{"formula": "C5Si3", "sg": "P3m1", "xc": "DFT (PBE)", "heat of formation [eV/atom]": 0.22}
{"formula": "Hf2V2CN3", "sg": "C2/m", "xc": "PET-MAD-S 1.6 (machine-learned potential)", "heat of formation [eV/atom]": -1.36}
{"formula": "ScP", "sg": "P6_3/mmc", "xc": "PET-MAD-S 1.6 (machine-learned potential)", "heat of formation [eV/atom]": -1.65, "lab value": "ScP (Fm-3m): formation enthalpy = -343 kJ/mol (298 K, Knudsen effusion at 1767-2209 K)"}
{"formula": "MoOs", "sg": "P-6m2", "xc": "DFT (PBE)", "remark": "doubtful: it includes the strain energy of another functional's geometry", "heat of formation [eV/atom]": 0.10}